{"formula": "Ca₃SiO", "sg": "I4₁/a", "xc": "r2SCAN+rVV10", "shear modulus [GPa]": 24, "E-modulus [GPa]": 61}
{"formula": "Y₄Al₂O₉", "sg": "P2₁/c", "expt.": "volume = 13.60 Å³/atom (293 K, diffraction)", "xc": "r2SCAN meta-GGA", "average volume per atom [Å3/atom]": 13.6}
{"formula": "Ga2Al8As5P5", "sg": "P1", "xc": "HSE06 hybrid DFT", "magnetic moment per atom [μB per atom]": 0.00}
{"formula": "IrOs2O6", "sg": "Pbcn", "xc": "r2SCAN meta-GGA", "magnetic moment per atom [μB per atom]": 0.00}